First-principles data

GGA-PBEsol gives 4H-carborundum (under biaxial strain of -2.4% in the (0001) plane, other dimensions fixed) (remark: without LO-TO splitting) a highest-frequency Γ mode without LO–TO splitting of 941 cm^-1. When unstrained SiC (3C (zinc blende), F-43m) is measured, the highest zone-centre phonon is 797.5 cm⁻¹ (292 K, FTIR reflectance). PET-OMat-S (machine-learned potential) gives Pb3CGe2 in P3m1 (remark: without LO-TO splitting) a highest-frequency Γ mode without LO–TO splitting of 415 cm^-1. vdW-DF2 predicts that Ga2PtLi in Fm-3m (remark: without LO-TO splitting) has a highest-frequency Γ mode without LO–TO splitting of 244 cm^-1. SevenNet-l3i5 (machine-learned potential) gives YNaOS in P3m1 (on the lattice of YAgOS) (remark: without LO-TO splitting) a highest-frequency Γ mode without LO–TO splitting of 559 cm^-1.